Calculated properties

| crystal | space group | system | functional | remark | result | experiment |
|---|---|---|---|---|---|---|
| CrNbO₄ | Cmmm | +2.25% [010] uniaxial strain | DFT-PBEsol | - | density of states within about 0.2 eV of the Fermi level 0.184 states/eV per atom; spin polarisation near the Fermi level 93.28 %; largest spin moment on one atom 2.925 μB | - |
| SiC | P6₃mc | - | DFT-PBEsol | - | volume 10.4 Å³ per atom | SiC (R3m): volume 10.35 Å³/atom (diffraction) |
| TiBr₃ | - | 2D form, in-plane ε_xx = ε_yy = -1.5% | MS2 | doubtful: the run may have ended in a false, metastable or unconverged electronic or spin state | largest spin moment on one atom 0.872 μB | - |
| RuVO₄ | Cmmm | - | PET-OMAD-S (machine-learned potential) | - | volume 9.9 Å³ per atom | - |
| orthorhombic FeSe₂ | - | +2% (010) biaxial strain | LDA+U | - | energy relative to the unstrained cell 11.28 meV/atom; mean in-plane stress, positive in tension 5.584 GPa | - |
| Cd3ZnSe4 | Cm | - | PET-MAD-S 1.6 (machine-learned potential) | - | bulk modulus 50 GPa | - |
| ZrTi₅N₆ | C2/m | +2% (001) biaxial strain | DFT (r2SCAN) | - | volume 10.2 Å³ per atom | - |
| B2 AuZn | Pm3̄m | - | PBE+D4 | - | elastic constant C44 57.73 GPa; Poisson's ratio (Hill average) 0.415 | C44 54.52 GPa (single crystal, ultrasonic pulse echo) |